{"compound": "rhombohedral magnesium germanium nitride", "space_group": "R-3m, #166", "system": "-2% biaxial strain in the (10-10) plane", "method": "r²SCAN", "cell volume per atom [Å³ per atom]": 9.1}
{"compound": "cubic ordered Mg0.75Zn0.25O", "space_group": "Pm-3m, #221", "method": "PBEsol+D3", "cell volume per atom [Å³ per atom]": 9.3}
{"compound": "tetragonal BaPtGa3", "space_group": "I4mm, #107", "method": "r2SCAN+D3(BJ)", "cell volume per atom [Å³ per atom]": 21.4}
{"compound": "cubic B4As3N", "space_group": "P-43m, #215", "method": "PBEsol0", "calculated band gap [eV]": 1.64}
{"compound": "YRuGa5", "space_group": "P4/mmm", "method": "MS2", "cell volume per atom [Å³ per atom]": 17.8}
{"compound": "SrTiSi2O7", "space_group": "Cmcm", "method": "LDA", "calculated band gap [eV]": 3.81}
{"compound": "SbGaO2S", "space_group": "P4mm", "method": "LDA", "softest optical mode frequency at q = 0 (negative if unstable) [cm^-1]": 83.88}
{"compound": "delafossite palladium cobaltate", "method": "vdW-DF3-opt1", "cell volume per atom [Å³ per atom]": 10.1}
{"compound": "monoclinic Cd6S2TeSe3", "space_group": "Cm, #8", "method": "PET-MAD-S 1.6 (machine-learned potential)", "cell volume per atom [Å³ per atom]": 28.6}
{"compound": "In7Sn2", "space_group": "P-31m", "system": "+1.6% biaxial strain in the (11-20) plane", "method": "HSE12s", "cell volume per atom [Å³ per atom]": 27.3}
{"compound": "triclinic BiSbNb2O8", "space_group": "P-1, #2", "method": "HSE06", "calculated band gap [eV]": 3.63}
{"compound": "In4AlP4As", "space_group": "Imm2", "method": "r2SCAN+SOC", "cell volume per atom [Å³ per atom]": 25.1}
{"compound": "orthorhombic WSi2C3", "space_group": "Imm2, #44", "system": "+1.5% uniaxial strain along [001]", "method": "PBEsol", "remark": "without LO-TO splitting", "top zone-centre optical mode [cm^-1]": 750}
{"compound": "trigonal Rh4S3OCl4", "space_group": "P3m1, #156", "method": "r2SCAN+rVV10", "C13 [GPa]": 17.83, "C33 [GPa]": 30.86, "C44 [GPa]": 8.15, "VRH Poisson's ratio": 0.273}
{"compound": "orthorhombic CoIrGe2", "space_group": "Pmn2_1, #31", "system": "+2% uniaxial strain along [010]", "method": "HSE06", "remark": "doubtful: it relaxed to a cell whose proportions differ from the given one's by over 8%; without LO-TO splitting", "top zone-centre optical mode [cm^-1]": 319}
{"compound": "monoclinic TlNaTeBr4Cl2", "space_group": "C2, #5", "method": "HSE06", "cell volume per atom [Å³ per atom]": 36.4}
{"compound": "K2ZnO2", "space_group": "Ibam", "method": "GW (G₀W₀@r2SCAN)", "calculated lowest direct bandgap [eV]": 4.116}
{"compound": "CaClI", "space_group": "C2/m", "system": "at 1 GPa", "method": "r2SCAN+D3(BJ)", "remark": "without LO-TO splitting", "top zone-centre optical mode [cm^-1]": 252}
{"compound": "monoclinic ScWN3", "space_group": "Pm, #6", "method": "PBEsol", "remark": "doubtful", "average lattice thermal conductivity at 300 K [W m-1 K-1]": 16.66, "orientation-averaged phonon thermal conductivity at 300 K for isotopically pure material [W m-1 K-1]": 16.72}
{"compound": "tetragonal In2S2Te", "space_group": "I4_1md, #109", "method": "r²SCAN", "orientationally averaged effective hole mass (harmonic average) [mₑ]": 2.206, "largest normal-mode wavenumber at the simulation cell's Brillouin-zone center [cm^-1]": 343.1}
{"compound": "tetragonal gallium nitride", "space_group": "P4_2/mnm, #136", "method": "PET-OMAD-S (machine-learned potential)", "cell volume per atom [Å³ per atom]": 11.9, "lab value": "GaN (P63mc): volume 11.52 Å³/atom (diffraction)"}
{"compound": "cubic AuPdSb", "space_group": "F-43m, #216", "method": "LDA", "remark": "without LO-TO splitting", "top zone-centre optical mode [cm^-1]": 164}
{"compound": "NaAlSnPbO6", "space_group": "R3", "method": "PBEsol", "remark": "doubtful", "mean clamped-ion dielectric constant": 5.381, "static refractive index n(0) averaged over directions": 2.320}
{"compound": "tetragonal BaPtIn5", "space_group": "P4/mmm, #123", "method": "MACE-MPA-0 (machine-learned potential)", "bulk modulus [GPa]": 49}
{"compound": "tetragonal SrTiO3", "space_group": "I4/mcm", "method": "DD-r2SCANH", "calculated band gap [eV]": 3.82, "lab value": "band gap 3.26 eV (perovskite, single crystal, 3 K, optical absorption)"}
{"compound": "rhombohedral MgCr2SnO6", "space_group": "R3, #146", "system": "on the lattice of MnCr2SnO6", "method": "r2SCAN+rVV10", "largest local magnetic moment (spin contribution) [Bohr magnetons]": 2.613}
{"compound": "rock salt zinc oxide", "system": "-1.5% uniaxial strain along [111]", "method": "PBEsol+D4", "ΔE vs. the undeformed cell [meV atom⁻¹]": 1.503, "uniaxial stress σ (positive in tension) [GPa]": -3.317}
{"compound": "monoclinic YScO4", "space_group": "Cm, #8", "system": "at 9 GPa", "method": "M06-SX", "calculated lowest direct bandgap [eV]": 6.260}
{"compound": "monoclinic ordered CsKCdTe1.5Se0.5", "space_group": "C2, #5", "method": "r²SCAN", "CBM effective mass [mₑ]": 0.20}
{"compound": "trigonal SrZrCu2Zn2", "space_group": "P-3m1, #164", "system": "on the lattice of SrZrPt2Zn2", "method": "PBEsol", "phonon contribution to the basal-plane electrical resistivity at 300 K [μΩ-cm]": 23.93, "phonon-limited electrical resistivity ρc at 300 K [μΩ-cm]": 161.5, "electron-phonon interaction constant lambda": 0.476, "electronic MFP λe (T = 300 K) [nm]": 4.579}
{"compound": "Ga5P4As", "space_group": "I-4", "method": "r²SCAN", "mass density [g/cc]": 4.388, "mean NN distance [Å]": 2.369, "lattice parameter a [Å]": 8.685, "lattice constant c [Å]": 5.493, "mean Ga-site bond distance (CN = 4) [Å]": 2.379}
{"compound": "tetragonal HfTiNbGa", "space_group": "P4mm, #99", "method": "HSE06", "remark": "without LO-TO splitting", "top zone-centre optical mode [cm^-1]": 258}